Computed values

[hybrid DFT (HSE06)] Sn2HfSiO6 (space group No. 146), neutral Sn self-interstitial (Sn_i), supercell of 40 atoms (remark: doubtful): cell spin magnetic moment = 2 Bohr magnetons
[hybrid DFT (HSE06)] NbGeTe4, neutral missing Te atom (VTe) (next to 2 Nb and 3 Te) in a sheet, 36-atom cell, μi = μi(pure element) (remark: doubtful: it includes the strain energy of another functional's geometry): E_form = 0.11 eV
[r2SCAN+SOC] Ti6PtSn (space group No. 200), Au substitutional on Pt (AuPt), 1/4 substitution: density of states within about 0.4 eV of the Fermi energy = 1.045 states/eV per atom
[SCAN] ordered Hf0.5Ti0.5MoN (space group No. 6): density of states within about 0.4 eV of the Fermi energy = 0.433 states/eV per atom
[r2SCAN+D3(BJ)] Cd2Sn3ZnO6 (space group No. 8), neutral Zn self-interstitial (Zn_i), 24-atom cell, μi = μi(pure element): E_form = 1.28 eV
[PET-MAD-S 1.6+D3(BJ) (machine-learned potential)] SrLaAgSTe2(010) surface (space group No. 63), 21.6 Å thick: surface formation energy = 0.74 J/m2
[DFT-LDA] Y3UBi4 (space group No. 221): net magnetization = 0.35 μB/atom
[DFT (PBEsol)] ScRhNi4 (space group No. 216), Co substitutional on Ni (CoNi), 1/16 substitution: density of states within about 0.4 eV of the Fermi energy = 1.542 states/eV per atom, spin polarisation of the electronic states near the Fermi level = -28.29 %, cell spin magnetic moment = 8.333 Bohr magnetons, largest on-site spin moment = 1.600 Bohr magnetons
[DFT (PBEsol)] Pd2Ni2AgIn5(11-20) surface (space group No. 156), 8.8 Å thick: density of states within about 0.2 eV of the Fermi energy = 0.562 states/eV per atom
[DFT (PBEsol)] MnFeGa(110) surface (space group No. 107), 3.7 Å thick: E_vac − EF = 4.63 eV
[PET-OMat-S (machine-learned potential)] IrFe3Ru5 (space group No. 44): ΔEf = 0.08 eV per atom
[DFT (PBEsol)] Nb5Se4(101) surface (space group No. 87), 6.4 Å thick: surface formation energy = 1.47 J/m2
[DFT (PBEsol)] MnP-type NiSi (space group Pnma), (001) surface, 13.8 Å film: theoretical energy band gap = 0.00 eV; vs experiment: bulk NiSi (Pnma): band gap 0 eV (a metal, no gap)
[MACE-MPA-0 (machine-learned potential)] ordered Ga0.8Al0.2Sb (space group No. 82), neutral missing Sb atom (VSb) (next to 4 Ga), 30-atom cell, μi = μi(pure element): E_form = 2.48 eV
[hybrid DFT (HSE06)] Ca4HfNb3N8 (space group No. 166), neutral Nb antisite on the Ca site (NbCa) (site 1 of 2), supercell of 32 atoms: density of states within about 0.4 eV of the Fermi energy = 0.258 states/eV per atom
[DFT-LDA] LaScSe2(11-20) surface (space group No. 166), 7.9 Å thick (remark: doubtful: it includes the strain energy of another functional's geometry): surface formation energy = 1.05 J/m2
[AM05] ordered Mg0.5Cd0.5S0.5Te0.5 (space group No. 24), P substitutional on S (PS), 1/8 substitution (remark: doubtful: it includes the strain energy of another functional's geometry): substitutional energy = 2.45 eV
[rVV10] orange mercuric iodide (space group No. 141): direction-averaged hole mass mh (harmonic mean) = 0.408 mₑ; vs experiment: HgI2 (phase not stated): hole mass 1.03 m_e (single crystal, in the basal plane, 1.2 K, cyclotron resonance)
[DFT (PBEsol)] V4AlSe8 (space group F-43m), neutral Al interstitial, 26-atom cell: density of states within about 0.4 eV of the Fermi energy = 0.508 states/eV per atom, spin polarisation of the electronic states near the Fermi level = 6.12 %, cell spin magnetic moment = 4.885 Bohr magnetons, largest on-site spin moment = 1.068 Bohr magnetons
[DFT (r2SCAN)] Ge13Si (space group No. 146), Sn substitutional on Ge (SnGe) (site 5 of 5), 1/52 substitution: substitutional energy = 0.31 eV
[hybrid DFT (HSE06)] RhSbS (space group P213), (001) surface, 9.0 Å film: theoretical minimum direct energy gap = 0.842 eV
[N12] NiSbTe(001) surface (space group No. 198), 9.4 Å thick (remark: doubtful: it includes the strain energy of another functional's geometry): surface formation energy = 0.45 J/m2
[DFT (PBEsol)] ZrPdAg(110) surface (space group No. 107), 4.9 Å thick: E_vac − EF = 4.20 eV
[vdW-DF-cx] CdHgZnTe3 (space group No. 156), neutral missing Te atom (VTe) (site 1 of 6), 36-atom cell, μi = μi(pure element) (remark: doubtful: it includes the strain energy of another functional's geometry): E_form = 2.14 eV